Calculated properties

When CsCaNpCl6 in No. 163 is calculated with r2SCAN+rVV10, the mean atomic volume is 36.1 A^3/atom.
When AgInCr2O8·2H2O in No. 2 is calculated with r2SCAN, the mean atomic volume is 11.2 A^3/atom.
We ran r2SCAN on YNiZn11 in No. 12 and found that its mean atomic volume is 14.7 A^3/atom.
When EuNi2Sb2 in I4/mmm is calculated with r2SCAN, the mean atomic volume is 20.5 A^3/atom.
When Ti8ZnSb2 in No. 12 is calculated with r2SCAN, the mean atomic volume is 17.9 A^3/atom.
We ran r2SCAN on RbPb2IO6 in No. 14 and found that its mean atomic volume is 16.8 A^3/atom.
When Cs2MgCdBi2 in P-4m2 is calculated with r2SCAN+rVV10, the mean atomic volume is 37.6 A^3/atom.
When (NH4)2PdCl6 in No. 225 is calculated with r2SCAN+rVV10, the mean atomic volume is 13.4 A^3/atom.
We ran r2SCAN on Mg2Ni6C in No. 225 and found that its mean atomic volume is 11.0 A^3/atom.
We ran r2SCAN+rVV10 on SrYAgSe3 in P21/m and found that its mean atomic volume is 25.9 A^3/atom.
We ran r2SCAN on Ca4N4Se in No. 62 and found that its mean atomic volume is 17.3 A^3/atom.
When Ce6PuCoTl2 in No. 225 is calculated with r2SCAN, the mean atomic volume is 26.5 A^3/atom.
When NbVMo14 in No. 65 is calculated with r2SCAN, the mean atomic volume is 15.6 A^3/atom.
When TiPt3Al2 in No. 164 is calculated with r2SCAN, the mean atomic volume is 15.0 A^3/atom.
We ran r2SCAN on orthorhombic SrPbO3 and found that its mean atomic volume is 14.8 A^3/atom. In the lab, SrPbO3 (Pnma) shows a volume of 14.54 Å³/atom (diffraction).
When RbNaPtF6 in No. 149 is calculated with r2SCAN, the mean atomic volume is 18.4 A^3/atom.
We ran r2SCAN+rVV10 on RbNiSnS3 in No. 11 and found that its mean atomic volume is 24.2 A^3/atom.
When Sc12Co5Al in No. 71 is calculated with r2SCAN, the mean atomic volume is 19.2 A^3/atom.
When BaSrPtZn in No. 160 is calculated with r2SCAN+rVV10, the mean atomic volume is 34.6 A^3/atom.
When Sr3Pd16O32 in No. 2 is calculated with r2SCAN, the mean atomic volume is 12.0 A^3/atom.
We ran r2SCAN+rVV10 on BaIn3Bi2 in C2/m and found that its mean atomic volume is 32.3 A^3/atom.
We ran r2SCAN on Cs5UO6 in C2/m and found that its mean atomic volume is 24.0 A^3/atom.
We ran r2SCAN on KNaBeF4 in No. 11 and found that its mean atomic volume is 12.8 A^3/atom.
When Sr2HfCl8 in No. 12 is calculated with r2SCAN+rVV10, the mean atomic volume is 28.5 A^3/atom.